First-principles data

SevenNet-l3i5 (machine-learned potential) gives rock-salt SbSn (+2.4% (001) biaxial strain) a volume of 30.9 Å³ per atom. As measured, unstrained SbSn (Fm-3m) has a volume of 28.79 Å³/atom (diffraction). PBE gives orthorhombic B2Cr6Sn5 [Amm2, #38] a formation energy of 0.22 eV per atom. PBE predicts that a nanosheet of MoS2Se2W (remark: without LO-TO splitting) has a highest zone-center phonon of 401 cm⁻¹. LDA gives monoclinic Cl4CuIn [P2/m, #10] (4 GPa) a calculated smallest direct gap of 0.747 eV. rev-vdW-DF2 predicts that a nanosheet of NbSe2 (uniaxial strain of +3% parallel to the shortest primitive vector, no Poisson relaxation) has a work function of 5.13 eV. PBEsol predicts that hexagonal N6Nb5 [P6_3/mcm, #193] has a lattice constant a of 5.179 Å, a lattice constant c of 10.31 Å, a density of 7.608 g/cm³ and a mean distance to the nearest neighbour of 2.138 Å. Experimentally, N6Nb5 (P63/mcm) has a = 5.193, c = 10.38 Å (diffraction). PBE gives t-O2Zr ([110], [001] shear strain component = +3.38%) an electron effective mass of 0.82 electron masses. PBEsol predicts that a nanosheet of CrNbS4 has a work function of 5.98 eV. PBEsol predicts that tetragonal C2GeMn6Zn [P4/mmm, #123] has a formation energy of -0.11 eV per atom. PET-MAD-S 1.6 (machine-learned potential) predicts that a sheet of FeTaSe4 (+2.4% uniaxial strain along a shortest lattice vector) (remark: without LO-TO splitting) has a highest zone-center phonon of 310 cm⁻¹. vdW-DF-cx predicts that monoclinic NiSi8Ti7 [Cm, #8] (-1.5% (001) biaxial strain) has a calculated band gap of 0.00 eV. PBE gives rhombohedral B6Co12La [R-3m, #166] a lattice constant a of 9.448 Å and a lattice constant c of 7.445 Å. Experimentally, it has a = 9.53, c = 7.498 Å (SrNi12B6 type, 300 K).